compound, symmetry, theory, result, expt.
Rb8O3F2, C2/m, r²SCAN+rVV10 shifted to the HSE06 gap, "n (λ = 589 nm, E at 47° to c) 1.82; real part of the refractive index at 589 nm with the electric field 27° off the a axis 1.89; real part of the refractive index for E ∥ b at 589 nm 2.00", -
La7AsS5, Cmcm, r²SCAN+rVV10, As 4p-band center vs. E_F (occupied states) -2.81 eV; number of electrons in occupied 3p states per S atom 4.4; S 3p-band center vs. E_F (occupied states) -4.61 eV, -
Rb2LiAmBr6, Fm-3m, r²SCAN+rVV10 shifted to the HSE06 gap, α_direct at λ = 589 nm 0.00 per μm; ideal solar conversion efficiency of a 0.5 micron thick PV cell without phonon-assisted absorption 7.9 %, -
α-PdCl2, Pnnm, hybrid DFT (HSE06), calculated direct gap E_g^dir 2.84 eV; calculated SOC-corrected band gap 2.33 eV, -
Pd7BiSb2, I4/mmm, DFT (r2SCAN), real part of the dielectric constant at a wavelength of 633 nm -5.4; ε″(633 nm) 15, -
Sr2Zn4AlSi3, P-4m2, DFT (r2SCAN), Sr 4d projected DOS at the Fermi level (states/eV per Sr atom) 0.23; Zn 3d projected DOS at the Fermi level (states/eV per Zn atom) 0.012; Al 3p projected DOS at the Fermi level (states/eV per Al atom) 0.31; Si 3p projected DOS at the Fermi level (states/eV per Si atom) 0.27, -
C8H8N2O3, P-1, r²SCAN+rVV10, volume per atom 9.1 Å³/atom, "volume 9.53 Å³/atom (130 K, diffraction)"
RuPd4Zn5, Pmmm, DFT (r2SCAN), number of electrons in occupied 4d states per Ru atom 7.8; Ru 4d-band center vs. E_F (occupied states) -1.96 eV; number of electrons in occupied 4d states per Pd atom 9.6; Pd 4d-band center vs. E_F (occupied states) -3.33 eV; number of electrons in occupied 3d states per Zn atom 10; Zn 3d-band center vs. E_F (occupied states) -7.35 eV, -